We ran SCAN on ordered Al0.5Sc0.25In0.25N in P2/m (+1.6% [001] uniaxial strain) and found that its strain energy is 3.104 meV atom⁻¹ and its uniaxial tensile stress (negative in compression) is 6.496 GPa.
When CsYCdSe3 in Cmcm ((010) in-plane biaxial strain of -1%) is calculated with HSE06@PBE, the computed energy gap is 2.9 eV. Experiment gives CsYCdSe3 (Cmcm) an optical gap of 2.54 eV (for light along the 11.1 Å axis, at an unstated temperature, by optical absorption, on a single crystal).
We ran optB88-vdW on CoPt2Ni in Cm and found that its total magnetic moment per atom is 0.8 μB/atom.
We ran GGA-PBEsol on ordered PbHf0.5Ti0.5S3 in Pmm2 (under an applied pressure of 6 GPa) (remark: doubtful) and found that its electron effective mass is 0.36 m0.